geikielite (MgTiO3) (R-3) / PBE+D3 / lattice constant a 5.062 Å / lattice constant c 13.880 Å [experiment: a = 5.057, c = 13.903 Å (powder X-ray diffraction)]